compound; space group; system; theory; remark; result; experimental value
Ga5N3Sb2; R3m; -; r²SCAN; without LO-TO splitting; highest Γ-point phonon frequency 706 1/cm; -
CsCl-type iron monosilicide; -; -; r²SCAN; -; "polycrystalline longitudinal sound velocity 8.032 km s⁻¹; S-wave velocity of the polycrystalline material 4.365 km s⁻¹; elastic-constant Debye temperature TD 669.4 K"; FeSi (P213): Debye temperature 690 K (from elastic constants, ultrasonic elastic constants)
Na₆O₂S; P3̄1m; -; GGA-PBEsol; -; "ρ 1.847 g/cm³; mean NN distance 2.319 Å; lattice parameter a 6.090 Å; lattice constant c 5.655 Å; avg. distance from Na to its 2 NNs 2.261 Å"; -
Hf₂YN₃; P3̄m1; -; r2SCAN+D3(BJ)-ATM; -; formation enthalpy -2.0 eV/atom; -
Al₅In₂P₄As₃; R3m; -; r²SCAN; -; V/N 23 A^3/atom; -
NbAg5; P4/mmm; -; HISS; -; incompressibility 107 GPa; -
Zn₂OS; I4̄2d; -3.6% (100) biaxial strain, out-of-plane dimension fixed; r²SCAN; -; "mean NN distance 2.030 Å; shortest S–neighbor distance in the first coordination shell 2.261 Å; largest S–ligand distance in the first coordination shell 2.264 Å"; -
Co₃Si; P6₃/mmc; uniaxial [0001] strain of +2.4%; PET-MAD-S 1.6 (machine-learned potential); -; V/N 10 A^3/atom; -
TaTiCSe₂; P3m1; -; rev-vdW-DF2; -; average DOS within approximately ±0.2 eV of the Fermi level 0.417 states/eV per atom; -
ZnCs₃F₆; P1̄; -; GGA-PBEsol; -; V/N 20 A^3/atom; -
LaPtSi; I41md; -0.5% biaxial strain in the (001) plane; LDA; -; "average DOS within approximately ±0.2 eV of the Fermi level 0.648 states/eV per atom; energy relative to the unstrained structure 0.583 meV per atom; mean in-plane stress (negative in compression) -0.786 GPa"; -
BiLaO₂Te; I4mm; cell parameters taken from LaYO₂Te; r²SCAN; -; calculated Eg^dir 1.675 eV; -
SnSc₃O; Pm3̄m; -; r²SCAN; -; V/N 17 A^3/atom; -
TiSiSb; P4/nmm; -; r²SCAN; -; "average DOS within approximately ±0.2 eV of the Fermi level 0.428 states/eV per atom; orientationally averaged unscreened plasma frequency 4.032 eV; basal-plane Drude plasma energy ħω_p 4.584 eV; Drude plasma energy ħω_p along the c axis 2.600 eV; direction-averaged ρλ 16.12 10⁻¹⁶ Ω m²; (ρλ)_ab 12.56 10⁻¹⁶ Ω m²"; -
ZrK₂H₆; P6̄2m; -; r²SCAN; -; hole conductivity effective mass (directional harmonic mean) 2.584 m_e; -
Mg₃BeSe₄; R3m; -; PET-OMat-S (machine-learned potential); -; "stiffness matrix element C44 14.37 GPa; Poisson's ratio (Voigt–Reuss–Hill average) 0.338; polycrystalline longitudinal sound velocity 4.642 km s⁻¹; S-wave velocity of the polycrystalline material 2.295 km s⁻¹; elastic-constant Debye temperature TD 264.1 K"; -
C11b AlCr₂; -; uniaxial [100] strain of -1%; HSE; -; calculated energy gap 0.0 eV; -
wurtzite zinc sulfide; -; (101̄0) biaxial strain, ε = +1%; PBEsol on HSE06 bands + spin-orbit coupling; -; "orientation-averaged electron mobility at 300 K 419.6 cm2/V·s; average electron mobility in the strained plane at 300 K 428.8 cm2/V·s; electron drift mobility at 300 K, perpendicular to the strain plane 401.4 cm2/V·s; μh (300 K, directional average) 47.54 cm2/V·s; average hole mobility in the strained plane at 300 K 29.35 cm2/V·s; 300 K hole mobility in the direction normal to the strained plane 83.93 cm2/V·s"; "ZnS (cubic, -43m, F-43m): electron mobility 165 cm²/(V s) (300 K, undoped); unstrained ZnS (phase not stated): hole mobility 10 cm²/(V s) (300 K, high purity)"
GaAg₃Ca; I4mm; -; HSE; -; minimum optical phonon frequency ω_min at the Γ point (imaginary modes negative) 76.99 1/cm; -
Si4C3Ge; I-42m; -0.8% uniaxial strain along [001]; LDA; -; "energy relative to the unstrained structure 0.617 meV per atom; uniaxial stress (+ tensile, − compressive) -1.766 GPa"; -
MgGeSb2O8; C2/m; -; MACE-MPA-0+D3(BJ) (machine-learned potential); -; V/N 12 A^3/atom; -
MnPt; Pm3̄m; cell parameters taken from NiMn; GGA-PBEsol; -; "average DOS within approximately ±0.2 eV of the Fermi level 1.206 states/eV per atom; average vF 3.998 10⁵ m/s; degree of spin polarisation around EF -28.19 %; highest spin moment of any atom 3.173 μ_B"; unstrained MnPt (ordered): ordered moment 4.3 μB (for Mn, neutron diffraction)
HgCdMg₂S₂Se₂; Pmm2; -; r²SCAN; -; largest Mg–ligand distance in the first coordination shell 2.564 Å; -
GaSiO₃; P3̄1m; -; AM05; -; hole conductivity effective mass (directional harmonic mean) 0.589 m_e; -
Zn₂Hg₃Te₅; I4̄m2; uniaxial [001] strain of +1.2%; Stillinger-Weber (force field); without LO-TO splitting; highest Γ-point phonon frequency 258 1/cm; -
PdLaSi; I4₁md; -; r2SCAN+rVV10; -; V/N 22 A^3/atom; -
Cd₃SSe₂; C2/m; -; r²SCAN; -; formation enthalpy -0.7 eV/atom; -
ZnMg₄S₃Se₂; R3m; (0001) biaxial strain, ε = -1%; SCAN0; -; calculated Eg^dir 4.295 eV; -
CrVMoWC₂; P4mm; -; vdW-DF3-opt1; -; V/N 11 A^3/atom; -
AlIn₄P₄Sb; Imm2; uniaxial [010] strain of +0.75%; HSE; -; V/N 26 A^3/atom; -
Zr₅Ti; C2/m; -; r2SCAN-L; -; average DOS within approximately ±0.2 eV of the Fermi level 1.801 states/eV per atom; -
FeO₂ (iron dioxide); P4₂nm; [100] axis strained by +1.6%, remaining dimensions unchanged; r²SCAN; -; "highest zone-center phonon frequency of the computed cell 687.3 1/cm; highest spin moment of any atom 2.819 μ_B; energy relative to the unstrained structure 25.86 meV per atom; uniaxial stress (+ tensile, − compressive) -16.01 GPa"; -